| Crystal | Symmetry | System | Method | Remark | Result | measured |
|---|---|---|---|---|---|---|
| Ag11In4Sm5 | I4/m | - | r2SCAN | - | density 9.24 g/cm³; energy above competing phases 21 meV/atom; states at Fermi level 0.46 per eV per atom | - |
| HfLa2STe4 | Pbam | - | r2SCAN+rVV10 | - | shear modulus 32 GPa; Young's modulus 81 GPa | - |
| Li3NbO4 | I-43m | - | r2SCAN | - | volume 9.2 Å³/atom | volume 9.30 Å³/atom (295 K, diffraction) |
| (31-1)-oriented La4LuN4O surface | C2/m | - | r2SCAN+rVV10 | - | work function 2.12 eV | - |
| Sc4SeS4 | C2221 | - | r2SCAN | - | magnetic moment 0.00 μB/atom | - |
| (001)-oriented Al5C20N4PSi18 surface | Pm | - | r2SCAN | may be polar | surface energy 3.41 J/m2 | - |
| BO4V | I-4 | - | HSE06 | - | formation energy -2.42 eV/atom | - |
| AgSSb | Pnma | Pd substitutional on Ag | the study of a defect (r2SCAN+rVV10, against HSE06's band edges) | - | defect's formation energy in mid-gap, under the growth that favours it 1.37 eV | - |
| CdS3Zn2 | Cmc2_1 | - | HSE06 | - | magnetic moment 0.00 μB/atom | - |
| (151)-oriented Na2PPt8 surface | Amm2 | - | r2SCAN | - | surface energy 1.32 J/m2 | - |
| As2O5 | Pnma | - | r2SCAN | - | formation energy -0.84 eV/atom | As2O5 (orthorhombic, P212121): formation enthalpy -924.9 kJ/mol (298.15 K) |
| Pt2CuGa | P4/mmm | (111) surface, slab: large | RPBE | - | adsorption energy of H by RPBE -0.44 eV; adsorption energy of S by RPBE -0.91 eV; adsorption energy of H less that of S by RPBE 0.47 eV | - |
| MnTa3O6 | Immm | neutral O vacancy, O-rich | r2SCAN | - | formation energy 4.09 eV | - |
| BiO7W2 | I4/mmm | - | r2SCAN+rVV10 | - | bulk modulus 89 GPa | - |
| Cd2Cl2GeI4 | P-3m1 | - | r2SCAN+rVV10 | - | density 5.07 g/cm³; energy above competing phases 32 meV/atom; cohesive energy 2.47 eV/atom | - |
| AgF | P6_3/mmc | - | r2SCAN | - | shear modulus 12 GPa; Young's modulus 34 GPa | - |
| GeNi2Pt2Zn3 | P4/mmm | - | r2SCAN | - | volume 13.1 Å³/atom | - |
| Zr2SnO5 | P21/c | - | r2SCAN | - | volume 13.4 Å³/atom | - |
| Fe3MnN3O2 | P3m1 | - | r2SCAN | - | formation energy -0.69 eV/atom | - |
| LiN6Ta3Zr2 | P6_3/mcm | - | r2SCAN | - | volume 10.7 Å³/atom | - |
| AlCaLi2N4NaSi | Pc | - | r2SCAN | - | magnetic moment 0.00 μB/atom | - |
| Ba2Pt | Pnma | H interstitial | r2SCAN | - | binding energy of one added H atom 0.43 eV; volume that one added H atom takes up -9.4 Å³; change of the cell's net moment with one H atom added 0.00 μB | - |
| InLiMg14S15Se | Amm2 | - | HSE06 | - | computed band gap 2.83 eV | - |
| CaPd7 | P6_3/mmc | - | r2SCAN | - | shear modulus 43 GPa; Young's modulus 118 GPa | - |
| Ga2O5Si | Pnnm | ion: Cu, by: interstitial, directions: 1 | r2SCAN (on a learned potential's structures, which DFT didn't relax again where its forces were small, with any size correction from that potential's own relaxations) | - | migration barrier for interstitial Cu along the easiest path 2.49 eV | - |
| Br7PbRb8 | P-43m | - | HSE06 | - | computed least direct gap 2.05 eV; computed band gap with spin-orbit coupling 1.78 eV | - |
| S2TeZn3 | Cc | - | DD-r2SCANH with spin-orbit coupling | - | excess of the least direct gap over the band gap by DD-r2SCANH 0.00 eV | - |
| La3Th2Ge3 | P63/mcm | - | r2SCAN | - | shear modulus 30 GPa; Young's modulus 77 GPa | - |
| Ba16Bi7In7O48RaU | P1 | - | r2SCANh | - | computed band gap 1.74 eV | - |
| (10-10)-oriented Ga2N2Ti3 surface | P6_3/mmc | - | r2SCAN | - | surface energy 1.59 J/m2 | - |
| Nb5S8 | C2/m | - | r2SCAN+rVV10 | - | volume 20.1 Å³/atom | - |
| LiNdCl4 | I41/a | - | r2SCAN+rVV10 | - | bulk modulus 43 GPa | - |